Experiment gives NiFe2O4 (alloy, Fd-3m) a formation enthalpy of -1071 kJ/mol (298.15 K, assessed experimental thermochemistry). revPBE+D3 gives inverse spinel diiron nickel tetraoxide (space group Imma) (remark: D3 may have made this false) a ΔHf of -1.12 eV/atom.